First-principles data

ZnGa4ON4 (R3m), temperature: 300, grain: 20 by Boltzmann equation in r²SCAN → isotropic average of the lattice thermal conductivity tensor at 300 K (Boltzmann transport, r2SCAN meta-GGA) 71.81 W/(m·K), lattice thermal conductivity along the least conductive direction at 300 K (BTE, r2SCAN) 47.97 W/(m·K), κ_ph anisotropy ratio (max/min, 300 K, r2SCAN-BTE) 1.75, average phonon linewidth-to-frequency ratio at 300 K from the Boltzmann transport equation with r2SCAN 0.46 %, r2SCAN BTE coherent share of κ_lat at 300 K 0.17 %, r2SCAN orientationally averaged lattice thermal conductivity κ_lat for 20 nm grains at 300 K 11.6 W/(m·K)
Hg2BeTe3 (Cc), temperature: 300 by Boltzmann equation in r²SCAN+rVV10 → isotropic average of the lattice thermal conductivity tensor at 300 K (Boltzmann transport, r2SCAN meta-GGA) 0.67 W/(m·K), lattice thermal conductivity along the least conductive direction at 300 K (BTE, r2SCAN) 0.56 W/(m·K), κ_ph anisotropy ratio (max/min, 300 K, r2SCAN-BTE) 1.44, average phonon linewidth-to-frequency ratio at 300 K from the Boltzmann transport equation with r2SCAN 5.10 %, r2SCAN BTE coherent share of κ_lat at 300 K 14.78 %
NaPb4LaSe6 (I4_1/amd), temperature: 300 by Boltzmann equation in r²SCAN → isotropic average of the lattice thermal conductivity tensor at 300 K (Boltzmann transport, r2SCAN meta-GGA) 1.16 W/(m·K), lattice thermal conductivity along the least conductive direction at 300 K (BTE, r2SCAN) 0.89 W/(m·K), κ_ph anisotropy ratio (max/min, 300 K, r2SCAN-BTE) 1.46, average phonon linewidth-to-frequency ratio at 300 K from the Boltzmann transport equation with r2SCAN 7.54 %
Al3SiP2ON7 (Pm), temperature: 300, grain: 20 by Boltzmann equation in r²SCAN → isotropic average of the lattice thermal conductivity tensor at 300 K (Boltzmann transport, r2SCAN meta-GGA) 79.15 W/(m·K), lattice thermal conductivity along the least conductive direction at 300 K (BTE, r2SCAN) 42.98 W/(m·K), κ_ph anisotropy ratio (max/min, 300 K, r2SCAN-BTE) 3.12, average phonon linewidth-to-frequency ratio at 300 K from the Boltzmann transport equation with r2SCAN 0.37 %, r2SCAN BTE coherent share of κ_lat at 300 K 0.28 %, r2SCAN orientationally averaged lattice thermal conductivity κ_lat for 20 nm grains at 300 K 15.8 W/(m·K)
KCuO2 (Pmmm), temperature: 300 by Boltzmann equation in r²SCAN → isotropic average of the lattice thermal conductivity tensor at 300 K (Boltzmann transport, r2SCAN meta-GGA) 13.52 W/(m·K), minimum over directions of the r2SCAN lattice thermal conductivity (LTC) at 300 K 3.56 W/(m·K), maximum-to-minimum directional phonon thermal conductivity ratio at 300 K from the r²SCAN functional 9, average frequency-normalised phonon broadening at 300 K at the r2SCAN level 2.2 %, r2SCAN BTE coherent share of κ_lat at 300 K 1.78 %
thortveitite (Sc2Si2O7), temperature: 300 by Boltzmann equation in r²SCAN → isotropic average of the lattice thermal conductivity tensor at 300 K (Boltzmann transport, r2SCAN meta-GGA) 9.94 W/(m·K), minimum over directions of the r2SCAN lattice thermal conductivity (LTC) at 300 K 9.10 W/(m·K), κ_ph anisotropy ratio (max/min, 300 K, r2SCAN-BTE) 1.16, average phonon linewidth-to-frequency ratio at 300 K from the Boltzmann transport equation with r2SCAN 1.85 %, r2SCAN BTE coherent share of κ_lat at 300 K 4.22 % [measured: thermal conductivity = 9.3 W/(m K) (polycrystal, 295 K, steady-state thermoreflectance)]
ordered Mg0.5Cd0.5S (P3m1), temperature: 300 by Boltzmann equation in r²SCAN+rVV10 → isotropic average of the lattice thermal conductivity tensor at 300 K (Boltzmann transport, r2SCAN meta-GGA) 7.63 W/(m·K), lowest directional κ_L at 300 K (r2SCAN+vdW) 3.08 W/(m·K), lattice thermal conductivity anisotropy κ_max/κ_min at 300 K (dispersion-corrected r2SCAN) 3.2, r2SCAN BTE coherent share of κ_lat at 300 K 2.18 %
orthorhombic ZnGeN2 (Pna2_1), temperature: 300 by Boltzmann equation in r²SCAN → isotropic average of the lattice thermal conductivity tensor at 300 K (Boltzmann transport, r2SCAN meta-GGA) 63.74 W/(m·K), minimum over directions of the r2SCAN lattice thermal conductivity (LTC) at 300 K 61.7 W/(m·K), κ_ph anisotropy ratio (max/min, 300 K, r2SCAN-BTE) 1.08, average phonon linewidth-to-frequency ratio at 300 K from the Boltzmann transport equation with r2SCAN 0.72 %, r2SCAN BTE coherent share of κ_lat at 300 K 0.32 %